First-principles data

Calculations on MoVSe4 (space group P-6m2) with LDA yield an average volume per atom of 18.9 Å^3/atom.
With OFR2, we obtain for Au₂SiSe₃ (space group Cc) an average volume per atom of 23.5 Å^3/atom.
With BEEF-vdW, we obtain for Zn₂Mg₂La (space group C2/m) an average volume per atom of 24.2 Å^3/atom.
Calculations on Ag₂Sr₂PAs (space group P-6m2) (pressure: 3 GPa) with PET-MAD-S 1.6+D3(BJ) (machine-learned potential) yield an average volume per atom of 22.4 Å^3/atom.
With SG4, we obtain for AuTi₆Te₂ (space group P-62m) an average volume per atom of 17.9 Å^3/atom.
Calculations on rutile GeO₂ (under uniaxial strain of +2.4% in the [110] direction) with GGA-PBEsol yield an average volume per atom of 9.6 Å^3/atom. In experiments on unstrained GeO2 (P42/mnm), the volume is 9.26 Å³/atom (diffraction).
Calculations on SrNiGe3 (space group I4mm) with GGA-PBEsol yield an average volume per atom of 18.6 Å^3/atom.
With Stillinger-Weber (force field), we obtain for ZnSe (space group R3m) (under biaxial strain of +1% in the (0001) plane) an average volume per atom of 23.0 Å^3/atom. Experiment gives unstrained ZnSe (F-43m) a volume of 22.76 Å³/atom (diffraction).
Calculations on chalcopyrite SnMgP₂ with r²SCAN yield an average volume per atom of 24.9 Å^3/atom.
With PET-OMAD-S (machine-learned potential), we obtain for Ti₃HfN₄ (space group Pmmm) an average volume per atom of 9.9 Å^3/atom.
Calculations on Bi₂CsF₇ (space group Cmmm) with MS0 yield an average volume per atom of 19.7 Å^3/atom.
Calculations on In₂MgSe₄ (space group I-42m) (under biaxial strain of -0.8% in the (110) plane) with PET-MAD-S 1.6 (machine-learned potential) yield an average volume per atom of 28.3 Å^3/atom.